Al8As3Sb5 (R3m) by MACE-MPA-0 (machine-learned potential) -> energy of formation -0.25 eV/atom
HfGeO4 (Cmmm) by r²SCAN -> onset of strong absorption (10 per μm) 5.626 eV, reflectance at 589 nm 12.58 %, refractive index at 589 nm 2.099, extinction coefficient at 589 nm 0.000, extinction coefficient at 193 nm 0.763
chalcopyrite AlAgS₂ (I-42d, #122), at 2 GPa by HSE06 -> calculated smallest direct gap 3.268 eV; vs experiment: AlAgS2 (chalcopyrite, I-42d) at ambient pressure: band gap = 3.13 eV
Cu3AsS4 (Fmm2) by r²SCAN -> lattice constant a 7.434 Å, lattice constant b 7.436 Å, lattice constant c 10.47 Å, density 4.518 g/cm³, mean distance to the nearest neighbour 2.264 Å; vs experiment: Cu3AsS4 (orthorhombic, Pmn21): density = 4.37 g/cm³ (experimental)
Co₄Ta₃Ge₂Si₂ (Immm, #71), on the lattice of Zr3Co4Ge2Si2 by PBEsol -> bulk modulus 160 GPa
ordered VTe₀.₇₅Se₁.₂₅ (Pm, #6) by PBEsol -> volume 19.8 Å³/atom
Sn3Zr2SSe9 (P3m1) by rev-vdW-DF2 -> volume 25.5 Å³/atom
Co₄TaGe₆ (I-42m, #121) by HSE06 (remark: doubtful: it includes the strain energy of another functional's geometry) -> energy of formation 0.06 eV/atom
Zn₅MgSe₂Te₄ (P3m1, #156) by GW (G₀W₀@r2SCAN) -> calculated band gap 2.00 eV
Ga₂CaSe₂Te₂ (Cccm, #66) by PET-OMAD-S (machine-learned potential) -> shear modulus (Hill average) 17.17 GPa, Young's modulus (Hill average) 43.60 GPa, Poisson's ratio (Hill average) 0.270, longitudinal speed of sound in a polycrystal 3.259 km/s, transverse speed of sound in a polycrystal 1.830 km/s, elastic Debye temperature 201.1 K
Rh5Au (P4/mmm) by PBEsol -> density 13.99 g/cm³, mean distance to the nearest neighbour 2.654 Å, lattice constant a 2.704 Å, lattice constant c 11.56 Å, mean distance from the Au site to its 12 nearest neighbours 2.787 Å
C₅H₃ClN₂O₂ (P1, #1), at 4 GPa by r2SCAN+D4 -> volume 9.6 Å³/atom; vs experiment: C5H3ClN2O2 (P1) at ambient pressure: volume = 11.50 Å³/atom (100 K, diffraction)